Calculated properties

formula & space group & theory & result & lab value \\
\hline
CsTcH8 & C2/m & r2SCAN meta-GGA & density 2.79 g/cm³; cohesive energy 2.69 eV/atom & - \\
U5O13 & Pbam, No. 55 & r²SCAN+U & shear modulus 64 GPa & - \\
CrTaTiB6 & P-6m2, No. 187 & r2SCAN meta-GGA & magnetic moment 0.25 μB per atom & - \\
Zn3K2CsAs3 & P6_3/mcm, No. 193 & r²SCAN+rVV10 & magnetic moment 0.00 μB per atom & - \\
TiBe2Se4 & I-42m, No. 121 & HSE06+D3 & calculated band gap 2.63 eV & - \\
VThN3 & R3c, No. 161 & r2SCAN meta-GGA & volume 11.9 Å³ per atom & - \\
TiCoIrPd & Pmmm & r2SCAN meta-GGA & magnetic moment 0.41 μB per atom & - \\
HfScBr4F2 & P-1, No. 2 & HSE06 hybrid DFT & calculated least direct gap 0.40 eV & - \\
ReWB & C2/m, No. 12 & r2SCAN meta-GGA & volume 12.0 Å³ per atom & - \\
K3SbS4 & I-43m, No. 217 & r2SCAN meta-GGA & electronic permittivity by r2SCAN 3.70 & - \\
Sn7Ni3Na6O20 & P2_1/m, No. 11 & r²SCAN+U & calculated least direct gap 2.50 eV & - \\
V3ClF5 & Cmmm & r2SCAN meta-GGA & largest atomic moment 2.27 μB; magnetisation 0.00 T; lead of parallel spins over the best other order -4 meV per magnetic atom & - \\
CdGeO3 ilmenite & - & r2SCAN meta-GGA & density 6.83 g/cm³; energy above competing phases 12 meV/atom; cohesive energy 4.33 eV/atom & CdGeO3 (diopside type, C2/c): density = 5.7 g/cm³ (direct density measurement) \\
MoW2O2Br11 & P-1, No. 2 & r²SCAN+rVV10 & density 5.08 g/cm³; energy above competing phases 16 meV/atom; cohesive energy 3.72 eV/atom & - \\
InCa2AgSe4 & Cmmm, No. 65 & r²SCAN+rVV10 & magnetic moment 0.00 μB per atom & - \\
KOH·2H2O & P4mm & r²SCAN+rVV10, at 0 K, by one route & spontaneous polarisation 22.4 μC/cm² & - \\
Cs2IrO3 & Immm & r²SCAN+rVV10 & bulk modulus 53 GPa & - \\
CNS2F5 & P-1 & r²SCAN+D4 & volume 14.9 Å³ per atom & volume = 15.72 Å³/atom (diffraction) \\
Mn8LiGe3 & Imm2, No. 44 & r2SCAN meta-GGA & lead of parallel spins over the best other order -166 meV per magnetic atom & - \\
AgFe(CO3)2 & R-3 & r2SCAN meta-GGA & formation energy -1.31 eV per atom & - \\
WCs2O4 & C2, No. 5 & r²SCAN+rVV10 & formation energy -2.39 eV per atom & - \\
MnCuO3 & P-1, No. 2 & r2SCAN meta-GGA & largest atomic moment 2.43 μB; magnetisation 0.48 T; lead of parallel spins over the best other order 15 meV per magnetic atom & - \\
NiTeO4 & I41md & PBE+U & volume 11.5 Å³ per atom & - \\
BeB2C2 & Imm2, No. 44 & r2SCAN meta-GGA & density 2.31 g/cm³; cohesive energy 6.39 eV/atom & - \\